DFT results

With G0W0 from r2SCAN, we obtain for GeO2 (Pnma) a lowest direct r2SCAN+G0W0 bandgap of 4.95 eV and an Eg,dir − Eg (G0W0 on r2SCAN) of 0.00 eV. Experimentally, GeO2 (rutile, P42/mnm) has a band gap of 4.68 eV (10 K, optical absorption).
With G0W0 from r2SCAN, we obtain for KLi3Ti2F12 (R-3c) (start: r²SCAN) a lowest direct r2SCAN+G0W0 bandgap of 9.91 eV and an Eg,dir − Eg (G0W0 on r2SCAN) of 0.02 eV.
Calculations on Tm2S3 (P6_3/mcm) (start: r²SCAN) with G0W0 from r2SCAN (remark: 4f levels left out) yield a lowest direct r2SCAN+G0W0 bandgap of 2.81 eV and an Eg,dir − Eg (G0W0 on r2SCAN) of 0.00 eV.
Calculations on Na2Hg2O2(O2) (P-1) with G0W0 from r2SCAN yield a lowest direct r2SCAN+G0W0 bandgap of 1.88 eV and an Eg,dir − Eg (G0W0 on r2SCAN) of 0.00 eV.
With G0W0 from r2SCAN, we obtain for CsK2Si2NH4F20 (P2_1) (start: r²SCAN) a lowest direct r2SCAN+G0W0 bandgap of 10.56 eV and an Eg,dir − Eg (G0W0 on r2SCAN) of 0.00 eV.
Calculations on K3AsTeS3 (Pnma) (start: r²SCAN) with G0W0 from r2SCAN yield a lowest direct r2SCAN+G0W0 bandgap of 3.75 eV and an Eg,dir − Eg (G0W0 on r2SCAN) of 0.00 eV.
With G0W0 from r2SCAN, we obtain for ReSi18(NH)9(NH2)N20 (P1) a lowest direct r2SCAN+G0W0 bandgap of 3.58 eV and an Eg,dir − Eg (G0W0 on r2SCAN) of 0.03 eV.
With G0W0 from r2SCAN, we obtain for Rh(NO3)3 (R-3c) a lowest direct r2SCAN+G0W0 bandgap of 3.95 eV and an Eg,dir − Eg (G0W0 on r2SCAN) of 0.00 eV.
With G0W0 from r2SCAN, we obtain for RbTlI2Br2 (Pnna) (start: r²SCAN) a lowest direct r2SCAN+G0W0 bandgap of 3.85 eV and an Eg,dir − Eg (G0W0 on r2SCAN) of 0.00 eV.
With G0W0 from r2SCAN, we obtain for SrGa2Ge2O8 (P2_1/c) (start: r²SCAN) a lowest direct r2SCAN+G0W0 bandgap of 6.29 eV and an Eg,dir − Eg (G0W0 on r2SCAN) of 0.00 eV.
Calculations on SnGe7P16 (Pm) (start: r²SCAN) with G0W0 from r2SCAN yield a lowest direct r2SCAN+G0W0 bandgap of 1.80 eV and an Eg,dir − Eg (G0W0 on r2SCAN) of 0.00 eV.
With G0W0 from r2SCAN, we obtain for KAgF4 (Cmcm) (start: r²SCAN) a lowest direct r2SCAN+G0W0 bandgap of 6.52 eV and an Eg,dir − Eg (G0W0 on r2SCAN) of 0.02 eV.
With G0W0 from r2SCAN, we obtain for AlWO4 (P2_1/m) a lowest direct r2SCAN+G0W0 bandgap of 3.13 eV and an Eg,dir − Eg (G0W0 on r2SCAN) of 0.00 eV.
With G0W0 from r2SCAN, we obtain for beta-Li3PO4 a lowest direct r2SCAN+G0W0 bandgap of 10.03 eV and an Eg,dir − Eg (G0W0 on r2SCAN) of 0.13 eV. In the lab, Li3PO4 (γ, Pnma) shows a band gap of 8.0 eV (single crystal).
With G0W0 from r2SCAN, we obtain for beta-B2O3 (Cmc2_1) a lowest direct r2SCAN+G0W0 bandgap of 12.36 eV and an Eg,dir − Eg (G0W0 on r2SCAN) of 0.27 eV.
With G0W0 from r2SCAN, we obtain for Cs2ZnGe4S10 (I-4) (start: r²SCAN) a lowest direct r2SCAN+G0W0 bandgap of 4.69 eV and an Eg,dir − Eg (G0W0 on r2SCAN) of 0.21 eV.
Calculations on Sc3In3(NO3)2F16 (P-1) (start: r²SCAN) with G0W0 from r2SCAN yield a lowest direct r2SCAN+G0W0 bandgap of 8.06 eV and an Eg,dir − Eg (G0W0 on r2SCAN) of 0.07 eV.
Calculations on K8SrCaW4ReO20(AsO4) (P1) with G0W0 from r2SCAN yield a lowest direct r2SCAN+G0W0 bandgap of 6.13 eV and an Eg,dir − Eg (G0W0 on r2SCAN) of 0.00 eV.
Calculations on apatite-type Sr5V3O12F with G0W0 from r2SCAN yield a lowest direct r2SCAN+G0W0 bandgap of 6.86 eV and an Eg,dir − Eg (G0W0 on r2SCAN) of 0.00 eV.
Calculations on Sc3In3N2O2F20 (P-1) (start: r²SCAN) with G0W0 from r2SCAN yield a lowest direct r2SCAN+G0W0 bandgap of 6.97 eV and an Eg,dir − Eg (G0W0 on r2SCAN) of 0.00 eV.
Calculations on Si2O3NH (R3m) (start: r²SCAN) with G0W0 from r2SCAN yield a lowest direct r2SCAN+G0W0 bandgap of 8.63 eV and an Eg,dir − Eg (G0W0 on r2SCAN) of 0.25 eV.
With G0W0 from r2SCAN, we obtain for ZnHfWO6 (Pbcn) (start: r²SCAN) a lowest direct r2SCAN+G0W0 bandgap of 5.30 eV and an Eg,dir − Eg (G0W0 on r2SCAN) of 0.00 eV.
With G0W0 from r2SCAN, we obtain for NaLiTi2H2F12 (C2/c) a lowest direct r2SCAN+G0W0 bandgap of 9.39 eV and an Eg,dir − Eg (G0W0 on r2SCAN) of 0.00 eV.
With G0W0 from r2SCAN, we obtain for Cs3Na2Al3TiF18 (Cm) (start: r²SCAN) a lowest direct r2SCAN+G0W0 bandgap of 10.15 eV and an Eg,dir − Eg (G0W0 on r2SCAN) of 0.00 eV.
Calculations on Cs9SrW5TcO24 (P1) (start: r²SCAN) with G0W0 from r2SCAN yield a lowest direct r2SCAN+G0W0 bandgap of 6.10 eV and an Eg,dir − Eg (G0W0 on r2SCAN) of 0.00 eV.
Calculations on (NH4)2Rb3Al4TaF22 (P1) (start: r²SCAN) with G0W0 from r2SCAN yield a lowest direct r2SCAN+G0W0 bandgap of 10.03 eV and an Eg,dir − Eg (G0W0 on r2SCAN) of 0.00 eV.
With G0W0 from r2SCAN, we obtain for tetragonal LiBO2 a lowest direct r2SCAN+G0W0 bandgap of 10.92 eV and an Eg,dir − Eg (G0W0 on r2SCAN) of 0.09 eV. In experiments on LiBO2 (P21/c), the optical gap is 7.56 eV (vacuum-UV transmission cutoff).
Calculations on K4CdP2 (R-3m) (start: r²SCAN) with G0W0 from r2SCAN yield a lowest direct r2SCAN+G0W0 bandgap of 2.01 eV and an Eg,dir − Eg (G0W0 on r2SCAN) of 0.10 eV.
With G0W0 from r2SCAN, we obtain for GeS2 (P-42c) (start: r²SCAN) a lowest direct r2SCAN+G0W0 bandgap of 5.13 eV and an Eg,dir − Eg (G0W0 on r2SCAN) of 0.08 eV.
With G0W0 from r2SCAN, we obtain for K2Ag4CdF16 (P422) a lowest direct r2SCAN+G0W0 bandgap of 5.51 eV and an Eg,dir − Eg (G0W0 on r2SCAN) of 0.02 eV.
With G0W0 from r2SCAN, we obtain for Cs2ScInF6 (Fm-3m) a lowest direct r2SCAN+G0W0 bandgap of 7.18 eV and an Eg,dir − Eg (G0W0 on r2SCAN) of 0.32 eV.
With G0W0 from r2SCAN, we obtain for cristobalite-type BPO4 (I-4) a lowest direct r2SCAN+G0W0 bandgap of 11.52 eV and an Eg,dir − Eg (G0W0 on r2SCAN) of 0.26 eV.